Computed values

## ordered ZnSe₀.₅Te₀.₅ (R3̄m)
PET-MAD-S 1.6 (machine-learned potential) results
energy of formation: -0.38 eV per atom

## WHfSTe₃ (P3m1)
r²SCAN results
remark: doubtful: it includes the strain energy of another functional's geometry
energy of formation: -0.47 eV per atom

## zinc-blende SiC
PET-OMAD-S (machine-learned potential) results
energy relative to the P63mc structure: -1.54 meV/atom

## In₄TeSe₂S (Cm)
GGA-PBE results
hole mass (harmonic mean over directions): 0.319 m_e

## cristobalite-type BAsO4 (I-4)
PET-OMat-S (machine-learned potential) results
bulk modulus: 53 GPa
measured: bulk modulus 49 GPa (powder, high-pressure X-ray diffraction)

## MoRu (P4/mmm)
PET-OMat-S (machine-learned potential) results
remark: without LO-TO splitting
top optical phonon: 199 cm⁻¹

## Cs₂AgSbI₆ (P4/mmm), +2.4% biaxial strain parallel to (100)
GGA-PBEsol results
volume: 43.5 Å³ per atom

## Mg2LiSc3In2 (P-4m2)
r2SCAN+rVV10 results
remark: doubtful: it includes the strain energy of another functional's geometry
energy of formation: -0.34 eV per atom

## In₆Te₇ (P2₁/m), external pressure of 4 GPa
GGA-PBEsol results
volume: 27.5 Å³ per atom

## NbNiSi (F4̄3m)
GGA-PBE results
density: 6.549 g/cm³
mean distance to the nearest neighbour: 2.455 Å
lattice constant a: 5.670 Å
mean distance from the Nb site to its 4 nearest neighbours: 2.455 Å

## Cd₂AsI (P6̄m2)
DFT-LDA results
energy of formation: -0.23 eV per atom

## Ti₄CoNiCu₂ (P4mm), +3.6% biaxial strain parallel to (110)
GGA-PBE results
density of states within about 0.2 eV of the Fermi level: 0.892 states/eV per atom
spin polarisation near the Fermi level: -18.73 %
largest spin moment on one atom: 1.103 μB
energy relative to the unstrained cell: 24.36 meV/atom
mean in-plane stress, positive in tension: 7.363 GPa

## ScNbO4 (P-4m2), at 6 GPa
PET-OMat-S (machine-learned potential) results
volume: 10.6 Å³ per atom

## AgNi (P4/mmm), -1.2% strain applied along the [001] axis
CHGNet 0.3.0 (machine-learned potential) results
volume: 14.4 Å³ per atom

## PdIrGe (P6₃/mmc)
PW91 results
energy of formation: -0.07 eV per atom

## Sn2Pb3Si3 (Pm), -1.6% biaxial strain in the (001) plane
GGA-PBE results
calculated band gap: 0.00 eV